Calculated properties

formula & symmetry & system & functional & remark & average volume per atom [Å³/atom] & lab value \\
\hline
hexagonal FeSe (iron selenide) & P6$_{3}$/mmc & +1.5% axial strain in the [1$\bar{1}$00] direction & DFT (PBEsol) & - & 15 & unstrained FeSe (P63/mmc): volume 17.02 Å³/atom (diffraction) \\
beta-GaNi & - & - & DFT (PBE) & - & 12 & volume 12.02 Å³/atom (diffraction) \\
K2HgO2 & I4/mmm & -1% uniaxial strain along [110] & DFT (PBEsol) & - & 21 & unstrained K2HgO2 (I4/mmm): volume 21.47 Å³/atom (diffraction) \\
WMo2ReSe8 & Pmm2, orthorhombic & -1% equibiaxial strain in (010) & GFN1-xTB (tight binding) & doubtful: it relaxed to a cell whose proportions differ from the given one's by over 8% & 19 & - \\
monoclinic TaNbO$_{5}$ (tantalum niobium oxide) & P2$_{1}$/m & (001) plane strained biaxially by +3.6% & DFT (PBEsol) & - & 14 & - \\
tetragonal Hf$_{2}$ZrSnS$_{8}$ (hafnium zirconium tin sulfide) & I$\bar{4}$2m & - & r2SCAN meta-GGA & - & 21 & - \\
HfSnTe2Se2 & C2, monoclinic & -1.5% uniaxial strain parallel to [100] & DFT (PBE) & - & 38 & - \\
orthorhombic Rb$_{2}$Pd$_{3}$S$_{4}$ (rubidium palladium sulfide) & Fddd & - & DFT (PBE) & - & 26 & - \\
trigonal ordered In$_{0.25}$Ga$_{0.75}$N & P3m1 & -2.4% axial strain in the [0001] direction & MACE-MPA-0 (machine-learned potential) & - & 12 & - \\
CdZnIn4O8 & F-43m & - & MACE-MPA-0 (machine-learned potential) & - & 14 & - \\
tetragonal Hf$_{2}$Rh intermetallic & I4/mcm & (100) plane strained biaxially by +2% & r2SCAN meta-GGA & - & 20 & - \\
TaNbP2 & P-6 & - & PET-MAD-S 1.6 (machine-learned potential) & - & 18 & - \\